Simulation summary

Crystal; Space group; Case; Functional; Result
IO4PSr2; P21/c, No. 14; -; an estimate of Ce³⁺'s light (r²SCAN+U ΔSCF and a learned potential's force constants); "estimated Stokes shift of Ce³⁺ 0.15 eV; estimated width of each of Ce³⁺'s two emission bands at 300 K 155 meV"
BaGeO4Pb; P212121, No. 19; neutral missing O atom (v_O), O-rich; DFT-r2SCAN; formation energy 3.7 eV